Calculations on KNaTaNbO6 [F-43m] with GGA-PBEsol yield a calculated max. energy gap near EF of 1.826 eV and a calculated gap between the highest occupied and lowest unoccupied levels of 1.826 eV.
With PBE0+D3(BJ), we obtain for a phosphorus atom occupying an oxygen lattice site (next to 1 Hf and 2 Ti) in Hf3Ti3N4O6 [Amm2, no. 38] (1 in 18) a calculated max. energy gap near EF of 2.266 eV, a calculated gap between the highest occupied and lowest unoccupied levels of 2.266 eV, a net spin magnetic moment per cell of 1 Bohr magnetons and a maximum spin magnetic moment on a single atom of 0.384 Bohr magnetons.
Calculations on a nitrogen atom occupying an oxygen lattice site (next to 1 Ti and 1 Zr) in Ba2ZrTiO6 [P4mm, no. 99] (16.7% N) with GGA-PBEsol yield a calculated max. energy gap near EF of 1.201 eV and a calculated gap between the highest occupied and lowest unoccupied levels of 0.000 eV. In the lab, undoped Ba2ZrTiO6 (alloy, Pm-3m) shows a band gap of 3.3 eV (diffuse reflectance).
With DFT-LDA, we obtain for a neutral Si vacancy in stishovite (SiO2) [P42/mnm] (24-atom cell) (remark: doubtful: the moment doesn't fit the electron count, so bands are partly filled on this k-mesh) a calculated max. energy gap near EF of 5.823 eV and a calculated gap between the highest occupied and lowest unoccupied levels of 0.000 eV. Measurements on undoped SiO2 (P42/mnm) find an optical gap of 8.75 eV (single crystal, 290 K, optical absorption threshold).
With GGA-PBE, we obtain for a neutral lithium interstitial defect in MoSSe [P-6m2, no. 187] (36-atom cell) a calculated max. energy gap near EF of 0.380 eV and a calculated gap between the highest occupied and lowest unoccupied levels of 0.000 eV. Measurements on MoSSe (P3m1) find an optical gap of 1.78 eV (film, 1 layer, 0 K, photoluminescence of the neutral exciton).
Calculations on a zinc atom occupying a gallium lattice site (site 2 of 2) in ScInGa2O6 [R3, no. 146] (25% Zn) with GGA-PBEsol yield a calculated max. energy gap near EF of 2.676 eV and a calculated gap between the highest occupied and lowest unoccupied levels of 0.000 eV.
With GGA-PBE, we obtain for an antimony atom occupying a silicon lattice site (site 3 of 3) in 6H-silicon carbide (1 in 24) a calculated max. energy gap near EF of 1.849 eV and a calculated gap between the highest occupied and lowest unoccupied levels of 0.000 eV. Experimentally, undoped SiC (6H, P63mc) has a band gap of 3.0 eV (300 K).
Calculations on a neutral aluminum vacancy defect (site 1 of 2) in InGa3Al2N6 [Cm, no. 8] (36-atom cell) with GGA-PBE yield a calculated max. energy gap near EF of 1.002 eV and a calculated gap between the highest occupied and lowest unoccupied levels of 0.108 eV.
With GGA-PBE, we obtain for Zr2GeSiO8 [I-4] a calculated max. energy gap near EF of 3.953 eV and a calculated gap between the highest occupied and lowest unoccupied levels of 3.953 eV.
Calculations on a neutral titanium self-interstitial in MgTi2P2O10 [P21/c, no. 14] (30-atom cell) with GGA-PBEsol yield a calculated max. energy gap near EF of 2.508 eV and a calculated gap between the highest occupied and lowest unoccupied levels of 0.000 eV. In the lab, undoped MgTi2P2O10 (P21/c) shows a band gap of 3.37 eV (powder, diffuse reflectance).
Calculations on a neutral sulfur-on-tungsten antisite (site 4 of 4) in W4Se5S3 [Cm, no. 8] (24-atom cell) with r2SCAN+D3(BJ) yield a calculated max. energy gap near EF of 0.403 eV and a calculated gap between the highest occupied and lowest unoccupied levels of 0.102 eV.
With GGA-PBEsol, we obtain for a neutral S vacancy (site 1 of 2) in a sheet of As2S3 (30-atom cell) a calculated max. energy gap near EF of 1.085 eV and a calculated gap between the highest occupied and lowest unoccupied levels of 1.085 eV.
With GGA-PBEsol, we obtain for a neutral scandium vacancy defect (site 1 of 2) in Sc3AlN4 [C2/m, no. 12] (32-atom cell) a calculated max. energy gap near EF of 0.740 eV and a calculated gap between the highest occupied and lowest unoccupied levels of 0.000 eV.
Calculations on a neutral Al interstitial in ScInAl2O6 [P-3m1] (30-atom cell) with GGA-PBE yield a calculated max. energy gap near EF of 1.586 eV and a calculated gap between the highest occupied and lowest unoccupied levels of 0.000 eV.
Calculations on Sn2GeSiO8 [Cmm2, no. 35] with HSE06@PBE yield a calculated max. energy gap near EF of 3.345 eV and a calculated gap between the highest occupied and lowest unoccupied levels of 3.345 eV.
With HSEsol, we obtain for a silicon atom occupying a carbon lattice site in CsY2CAs [P4mm, no. 99] (1 in 6) a calculated max. energy gap near EF of 1.110 eV and a calculated gap between the highest occupied and lowest unoccupied levels of 1.110 eV.
Calculations on S substituting for Se in wurtzite ZnSe [P63mc] (1 in 18) with HSE06@PBE yield a calculated max. energy gap near EF of 2.439 eV and a calculated gap between the highest occupied and lowest unoccupied levels of 2.439 eV. When undoped ZnSe (wurtzite, P63mc) is measured, the band gap is 2.8 eV (0 K, direct).
Calculations on cadmium metaarsenate [P-31m, no. 162] with GGA-PBEsol yield a calculated max. energy gap near EF of 2.111 eV and a calculated gap between the highest occupied and lowest unoccupied levels of 2.111 eV.
With r2SCAN meta-GGA, we obtain for a neutral germanium vacancy defect in germanium monoxide [P4/nmm, no. 129] (32-atom cell) a calculated max. energy gap near EF of 1.338 eV and a calculated gap between the highest occupied and lowest unoccupied levels of 0.000 eV.
With HSE06+D3(BJ), we obtain for alpha-Si3N4 [P31c] a calculated max. energy gap near EF of 6.087 eV and a calculated gap between the highest occupied and lowest unoccupied levels of 6.087 eV. When it is measured, the optical gap is 5.6 eV (powder, diffuse reflectance edge).
Calculations on Al2PAs [Cm, no. 8] with rSCAN yield a calculated max. energy gap near EF of 1.765 eV and a calculated gap between the highest occupied and lowest unoccupied levels of 1.765 eV.
Calculations on a neutral silicon vacancy defect in chalcopyrite magnesium silicon nitride (32-atom cell) with PBE+D3(BJ) yield a calculated max. energy gap near EF of 2.253 eV and a calculated gap between the highest occupied and lowest unoccupied levels of 0.361 eV. When undoped MgSiN2 (Pna21) is measured, the band gap is 5.6 eV (X-ray emission and absorption).
Calculations on a nitrogen atom occupying an oxygen lattice site (10-fold site) in HZO [P-4m2, no. 115] (12.5% N) with MS2 yield a calculated max. energy gap near EF of 1.284 eV and a calculated gap between the highest occupied and lowest unoccupied levels of 0.981 eV.
Calculations on a neutral oxygen vacancy defect (next to 1 Al, 1 Sc and 2 Y) in Y2ScAlO6 [R3, no. 146] (40-atom cell) with r2SCAN meta-GGA yield a calculated max. energy gap near EF of 3.022 eV and a calculated gap between the highest occupied and lowest unoccupied levels of 1.792 eV.